Simulation summary

1. TiWN2 (space group R-3m), at 4.5 GPa: DFT-PBE DOS within ~0.2 eV of E$_F$ 0.533 states/eV per atom
2. thiospinel Co$_2$NiS$_4$, +1.5% biaxial strain parallel to (001): DFT-PBEsol atomic volume 14.1 Å³ per atom
3. GeSiN$_2$O (space group Cc): DFT-PBEsol energy relative to the Cm ordering 6.199 meV atom⁻¹
4. AlInAsSb (space group R3m): DFT-PBE crystallographic density D$_x$ 4.709 g/cm^3, mean NN distance 2.585 Å, a-axis length 4.394 Å, lattice parameter c 21.41 Å, average distance from the Al site to its 4 nearest neighbors 2.639 Å
5. nickel palladium silicide (NiPdSi) (space group F-43m): PW91 DOS within ~0.2 eV of E$_F$ 0.659 states/eV per atom, avg. Fermi velocity v$_F$ 4.745 10⁵ m/s
6. fluorite-type Al$_2$Pt (space group Fm-3m): PET-OMat-S (machine-learned potential) atomic volume 17.6 Å³ per atom; vs measured: volume = 17.20 Å³/atom (diffraction)
7. Mn$_3$O$_2$F$_4$ (space group Pmn2$_1$): RPBE computed band-gap energy 0.00 eV
8. thallium bismuth selenide (TlBiSe$_2$) (space group R-3m): rev-vdW-DF2 (remark: doubtful: the gap is so narrow that the bands may be crossed or inverted) computed band-gap energy 0.12 eV
9. barium titanium niobium oxide (Ba$_2$TiNbO$_6$) (space group P4/mmm): optB88-vdW atomic volume 13.5 Å³ per atom
10. indium aluminum oxide (InAlO$_3$) (space group R3): DFT-PBEsol computed minimum vertical band gap 2.703 eV
11. pyrite-type SiO2 (space group Pa-3), at 8 GPa: DFT-PBE (remark: doubtful) hole effective mass m$_h$* harmonically averaged over directions 1.401 m0
12. W$_4$SeS$_7$ (space group Cm), -2.4% biaxial strain parallel to (100): DFT-PBE hole effective mass m$_h$* harmonically averaged over directions 0.759 m0
13. niobium molybdenum oxide (NbMoO$_5$) (space group Amm2), +2.4% biaxial strain parallel to (001): PET-OMat-S (machine-learned potential) strain energy per atom 18.84 meV atom⁻¹, average in-plane stress (tensile positive) 8.665 GPa
14. copper fluoride (CuF) (space group P6$_3$mc): PET-OMAD-S (machine-learned potential) minimum optical phonon frequency ω$_{min}$ at the Γ point (imaginary modes negative) -48.87 cm-1
15. SnRuBa2O6 (space group #123): MACE-MPA-0 (machine-learned potential) minimum optical phonon frequency ω$_{min}$ at the Γ point (imaginary modes negative) 77.12 cm-1
16. ScGe$_2$SbTe$_5$ (space group P3m1): DFT (LDA) electron effective mass m* 0.31 m0
17. PtCoNi2Si4 (space group Pm), +1.6% uniaxial strain along [010]: DFT-PBEsol a-axis length 5.169 Å, length of lattice vector b 3.412 Å, lattice parameter c 5.681 Å, crystallographic density D$_x$ 8.017 g/cm^3, mean NN distance 2.290 Å, min. Si–1NN distance 2.224 Å
18. tantalum tungsten oxide (TaWO$_4$) (space group Cmmm): DFT-r2SCAN (remark: doubtful: it includes the strain energy of another functional's geometry) ΔE$_f$ -2.36 eV atom⁻¹
19. strontium indium oxide (Sr$_2$In$_2$O$_5$) (space group Ima2), using the Ba$_2$In$_2$O$_5$ cell parameters: DFT-r2SCAN electron effective mass m* 0.28 m0
20. SbFeO$_3$ (space group R3c), spin-unpolarized: DFT-PBEsol DOS within ~0.2 eV of E$_F$ 0.781 states/eV per atom
21. Ta$_2$HfC$_2$Si (space group P3m1): DFT-PBE computed band-gap energy 0.00 eV
22. zinc blende SiGe: GFN1-xTB (tight binding) computed minimum vertical band gap 1.854 eV
23. chromium nitride (CrN) (space group P-6m2): DFT-PBE a-axis length 2.681 Å, lattice parameter c 2.596 Å, crystallographic density D$_x$ 6.784 g/cm^3, mean NN distance 2.020 Å, min. Cr–1NN distance 2.020 Å, first-shell Cr bond distance (max.) 2.020 Å; vs measured: CrN (fcc, Fm-3m): density = 6.12 g/cm³
24. MnZn2Te3 (space group Imm2): MACE-MPA-0 (machine-learned potential) (remark: not the ground state) bulk modulus B$_0$ 41 GPa
25. sodium vanadium gold oxide (NaV$_6$Au$_2$O$_{12}$) (space group P-3): DFT-r2SCAN largest local spin magnetic moment μ$_{spin}$ 1.590 μ_B
26. GeInSbSe$_4$ (space group I-4m2): DFT-PBEsol (remark: doubtful) DOS within ~0.2 eV of E$_F$ 0.153 states/eV per atom
27. rubidium molybdenum ruthenium arsenide (RbMoRuAs$_2$) (space group I-4m2), uniaxial [110] strain of +2.4%: PET-OMAD-S (machine-learned potential) strain energy per atom 3.313 meV atom⁻¹, σ (uniaxial, tension positive) 1.962 GPa
28. ZrO2 (space group Pca21), +1.5% uniaxial strain along [001]: DFT-PBE first-shell Zr bond distance (max.) 2.311 Å, average transverse strain -0.339 %
29. tetradymite-type Sb$_2$SeTe$_2$: PBE+D3(BJ) atomic volume 29.7 Å³ per atom; vs measured: volume = 30.32 Å³/atom (302 K, diffraction)
30. lithium vanadium fluoride (Li$_2$VF$_6$) (space group P4$_2$/mnm): DFT-PBEsol ΔE$_f$ -2.94 eV atom⁻¹
31. Cs3LuBr6 (space group Fm-3m), at 1 GPa: PBE0@PBE computed band-gap energy 6.10 eV
32. SnCdO2 (space group P4mm): r2SCAN+D3(BJ) atomic volume 16.7 Å³ per atom